First-principles data

r²SCAN+rVV10 run on Ag₂HgSnTe₄ [I4̄2m, no. 121] finished: ρ = 6.51 g/cm3, energy above the lowest-energy combination of other phases = 20 meV atom⁻¹, E_coh = 2.71 eV per atom
DFT (r2SCAN) run on (320)-oriented CaYAl surface [P6₃/mmc, no. 194] finished: γ_surf = 1.01 J/m^2
DFT (r2SCAN) run on Sc₃Ti₃C₅ [Cm, no. 8] (remark: the magnetic order is undecided) finished: net magnetic moment μ = 0.09 μB/atom
DFT (r2SCAN) run on vanadium diarsenide (VAs₂) [I4/mcm, no. 140] finished: net magnetic moment μ = 0.00 μB/atom
G0W0 with spin-orbit coupling run on HfTiMoO₇ [P2₁/m, no. 11] finished: calculated VBM–CBM gap = 3.91 eV
r²SCAN (on a learned potential's structures, which DFT didn't relax again where its forces were small, with any size correction from that potential's own relaxations) run on SrBe3O4 [P-62c], ion: He, by: interstitial, directions: 1 finished: diffusion barrier of interstitial helium along the most favourable path = 1.91 eV
DFT (r2SCAN) run on PdPtSi₂ [Pmc2₁, no. 26] finished: ρ = 9.95 g/cm3, energy above the lowest-energy combination of other phases = 14 meV atom⁻¹, E_coh = 5.38 eV per atom, N(E_F) = 0.25 per eV per atom
DFT (r2SCAN) run on CsZr₂Nb₁₄V₉Cr₁₂Si₆Te₂ [P6̄m2, no. 187] finished: calculated VBM–CBM gap = 0.00 eV
DFT (r2SCAN) run on RbSc₄S₆ [P2₁/m, no. 11] finished: net magnetic moment μ = 0.00 μB/atom
hybrid DFT (HSE06) run on Lu₅Bi₃S₁₂ [P2₁/m, no. 11] finished: calculated VBM–CBM gap = 2.47 eV
DFT (r2SCAN) run on CaPd₃Ti₄O₁₂ [Im3̄, no. 204] finished: volume = 10.5 Å3/atom [measured: volume = 10.54 Å³/atom (300 K, diffraction)]
DFT (r2SCAN) run on Zr₃SnO₈ [P4̄3m, no. 215] finished: B_0 = 224 GPa
DFT (r2SCAN) run on LuB [Cmcm, no. 63] finished: volume = 16.6 Å3/atom
hybrid DFT (HSE06) run on K₂SnMo₂O₈ [R3m, no. 160] finished: volume = 17.0 Å3/atom
hybrid DFT (HSE06) run on α-BiBO [C2, no. 5] finished: formation energy = -2.21 eV per atom
a hybrid's calculation of manganese's light (HSE06 ΔSCF on r²SCAN+U's structure, scaled to measurement) run on SrMgSn₂O₆ [R3̄, no. 148] finished: emission energy E_em of Mn²⁺ = 2.06 eV
r²SCAN+rVV10 run on (100)-oriented Rh₂PdGa₄ surface [P4/mmm, no. 123], alternative termination finished: vacuum work function = 4.79 eV
DFT (r2SCAN) run on aluminium tantalate (AlTaO₄) [I4₁md, no. 109] finished: ρ = 7.30 g/cm3, energy above the lowest-energy combination of other phases = 42 meV atom⁻¹, E_coh = 6.96 eV per atom [measured: AlTaO4 (alumotantite, Pbcn): density = 7.47 g/cm³]
r²SCAN+rVV10 run on CsThCuPo₃ [Cmcm, no. 63] finished: ρ = 7.69 g/cm3, energy above the lowest-energy combination of other phases = 10 meV atom⁻¹, E_coh = 4.01 eV per atom
DFT (r2SCAN) run on CuZr₂N₃ [R3̄m, no. 166] finished: B_0 = 201 GPa
r²SCAN+rVV10 run on Co₄GeC₁₃O₁₃ [P1̄, no. 2] finished: calculated VBM–CBM gap = 2.10 eV
DFT (r2SCAN) run on carborundum (SiC) [Cmc2₁, no. 36] finished: ρ = 3.14 g/cm3, E_coh = 6.37 eV per atom [measured: SiC (hexagonal, P63mc): density = 3.2 g/cm³ (300 K); SiC (β, F-43m): cohesive energy = 1227 kJ/mol (0 K, from formation enthalpies)]
DFT (r2SCAN) run on ScHfPd₂ [Fm3̄m, no. 225], neutral vacant palladium site (Va_Pd) finished: vacancy-induced change in total magnetic moment = 0.00 Bohr magnetons
DFT (r2SCAN) run on (110)-oriented Fe₃Ga₂ surface [I4/mmm, no. 139] finished: γ_surf = 1.30 J/m^2
DFT (r2SCAN) run on CaPd9Hg2 [I4/mmm] finished: formation energy = -0.28 eV per atom
DFT (r2SCAN) run on Hf₄Ru₅Si [R3̄m, no. 166] finished: net magnetic moment μ = 0.00 μB/atom
derived from HSE06, and from the study of doping limits (r²SCAN+rVV10, against HSE06's band edges) run on NaSiSe₂ [P1̄, no. 2] finished: energy difference between the n-type and p-type doping limits = 1.63 eV
hybrid DFT (HSE06) run on CsAlS₃ [P2₁/c, no. 14] finished: calculated lowest direct bandgap = 3.80 eV
DFT (r2SCAN) run on (112)-oriented Na₂Ba₄Ca₃MgB₆N₁₂ surface [C2/m, no. 12] (remark: perhaps lowered by a distortion) finished: γ_surf = 1.06 J/m^2
r²SCANh run on Ag₂CdSnTe₂Se₂ [Fmm2, no. 42] finished: net magnetic moment μ = 0.00 μB/atom
DFT (r2SCAN) run on (113)-oriented WMo surface [Cmmm, no. 65] finished: vacuum work function = 4.20 eV
hybrid DFT (HSE06) run on LiHgAl₃Si₃O₁₂ [P3̄, no. 147] finished: calculated VBM–CBM gap = 4.52 eV